First-principles data

Calculations on substitutional Cd on the Zn site (site 6 of 6) in Zn₃S₂Se (P3m1) (1 in 18) with r²SCAN yield a substitution energy of 0.55 eV.

Experimentally, bulk KO3Cl (P21/m) has a band gap of 8.0 eV (reflection and photoemission yield spectra). Calculations on the (112̄0) high-pressure rhombohedral KO₃Cl surface (17.1 Å film) with HSE06@PBE yield a computed band gap of 6.65 eV.